When HgTe (F-43m) is calculated with DFT-PBEsol, the average volume per atom is 35 Å^3/atom. Experiment gives it a volume of 33.85 Å³/atom (diffraction).